- MgZn₂O₃ (magnesium zinc oxide) (P3m1, no. 156), in the unit cell of CdZn₂O₃: HSE calculated band gap E_g 2.70 eV [lab value: MgZn2O3 (alloy, P63mc): band gap 3.99 eV (film, optical transmission)]
- GaB₂As₃ (P3m1, no. 156): GGA-PBEsol V/N 16.4 Å³/atom